crystal  symmetry  case  theory  result  experiment
ZnSe  I4/m  -  HSE12  volume 27 Å^3/atom  ZnSe (F-43m): volume = 22.76 Å³/atom (diffraction)
GaAgZnCa  #216  lattice parameters set to CaMgAgGa values  MS0  theoretical electronic band gap 0.0 eV  -